Computed values

* magnesium manganese indium selenide (MgMnIn4Se8) in R3m, no. 160: DFT-PBEsol (remark: not the ground state) density of states N(E) averaged over approximately E_F ± 0.4 eV 0.156 states/eV per atom, spin polarization near E_F 51.69 %, highest spin magnetic moment among all atomic sites 4.205 μB
* TaNb2Ru8Co intermetallic in Cm, no. 8, -1.5% biaxial (001) strain at constant perpendicular cell length: DFT-r2SCAN density of states N(E) averaged over approximately E_F ± 0.4 eV 1.042 states/eV per atom, E(ε) − E(0) 15.02 meV per atom, average in-plane normal stress (+ tensile, − compressive) -11.35 GPa
* TiNbW2Al12 intermetallic in Pmmm, no. 47, +1.5% axial strain in the [100] direction: DFT-HSE06 density of states N(E) averaged over approximately E_F ± 0.4 eV 0.247 states/eV per atom
* TaW3S5Se3 in Cm, no. 8, (100) in-plane biaxial strain of -1%: r²SCAN+D3(BJ) density of states N(E) averaged over approximately E_F ± 0.4 eV 0.254 states/eV per atom, E(ε) − E(0) 3.406 meV per atom, average in-plane normal stress (+ tensile, − compressive) -2.790 GPa
* calcium ruthenium oxide (Ca2Ru2O7) in Fd-3m, no. 227: DFT-r2SCAN density of states N(E) averaged over approximately E_F ± 0.4 eV 0.650 states/eV per atom
* AgCd5 intermetallic in I4/mcm, no. 140: HSEsol density of states N(E) averaged over approximately E_F ± 0.4 eV 0.259 states/eV per atom
* vanadium fluoride (VF3) in Pm-3m, no. 221, spin spiral, turn angle 90°: DFT-r2SCAN density of states N(E) averaged over approximately E_F ± 0.4 eV 0.642 states/eV per atom, highest spin magnetic moment among all atomic sites 1.528 μB, energy relative to the ferromagnetically initialized solution 29.05 meV per V atom
* In8Bi2AsP3 in Pm: DFT-HSE06 density of states N(E) averaged over approximately E_F ± 0.4 eV 0.309 states/eV per atom
* ZrTi3B2 in P-1, +1.5% biaxial strain in the (100) plane, other dimensions held: DFT-PBEsol density of states N(E) averaged over approximately E_F ± 0.4 eV 0.799 states/eV per atom, E(ε) − E(0) 6.772 meV per atom, average in-plane normal stress (+ tensile, − compressive) 5.103 GPa
* manganese cobalt germanide (MnCoGe) in Pnma, no. 62: DFT (LDA) density of states N(E) averaged over approximately E_F ± 0.4 eV 0.797 states/eV per atom, spin polarization near E_F -21.04 %, highest spin magnetic moment among all atomic sites 2.801 μB; vs expt.: ordered moment = 3.54 μB (for Mn, 1.2 K, neutron powder diffraction)
* manganese phosphide (Mn3P) in I-4, no. 82: BEEF-vdW (remark: doubtful) density of states N(E) averaged over approximately E_F ± 0.4 eV 1.112 states/eV per atom, spin polarization near E_F -5.99 %, highest spin magnetic moment among all atomic sites 1.146 μB
* TiCoNiAl in P4222: DFT-PBEsol density of states N(E) averaged over approximately E_F ± 0.4 eV 0.833 states/eV per atom, max. Γ phonon freq. (computed cell) 365.3 1/cm, energy relative to the ordered F-43m structure 79.28 meV per atom
* hafnium niobium molybdenum nitride (Hf4NbMoN6) in Amm2, no. 38: DFT-PBEsol density of states N(E) averaged over approximately E_F ± 0.4 eV 0.335 states/eV per atom, arithmetic mean of the Voigt and Reuss shear moduli 169.4 GPa, polycrystalline Young's modulus (Hill) 427.0 GPa, Voigt-Reuss-Hill Poisson ratio ν_VRH 0.261, aggregate compressional wave velocity V_P 6.478 km s⁻¹, polycrystalline transverse sound velocity 3.687 km s⁻¹
* Sr4CoNi3Ga8 in Cm: HSEsol density of states N(E) averaged over approximately E_F ± 0.4 eV 0.429 states/eV per atom
* gold indium antimonide (Au3InSb2) in Cmcm, no. 63, -1% axial strain in the [100] direction: N12 density of states N(E) averaged over approximately E_F ± 0.4 eV 0.375 states/eV per atom
* iron cobalt aluminum oxide (FeCoAl4O8) in F-43m, no. 216, lattice fixed to that of CdCoAl4O8: DFT-PBEsol density of states N(E) averaged over approximately E_F ± 0.4 eV 0.391 states/eV per atom, spin polarization near E_F -100 %, highest spin magnetic moment among all atomic sites 3.364 μB
* Sc3TeS2 in P-3m1, no. 164: DFT (LDA) density of states N(E) averaged over approximately E_F ± 0.4 eV 0.600 states/eV per atom
* PdAuAl2 intermetallic in P4/mmm, no. 123: DFT-r2SCAN density of states N(E) averaged over approximately E_F ± 0.4 eV 0.225 states/eV per atom, E − E(P-3m1) -93.55 meV per atom
* Au6In5Bi in R32, +1.5% uniaxial strain along [1-100]: DFT (LDA) density of states N(E) averaged over approximately E_F ± 0.4 eV 0.370 states/eV per atom
* CrMoPt2Ni12 in Cmmm, +4.5% shear strain between [001] and [010]: DFT-PBEsol density of states N(E) averaged over approximately E_F ± 0.4 eV 1.419 states/eV per atom, spin polarization near E_F 14.48 %, highest spin magnetic moment among all atomic sites 1.546 μB, E(ε) − E(0) 4.376 meV per atom, shearing stress 2.738 GPa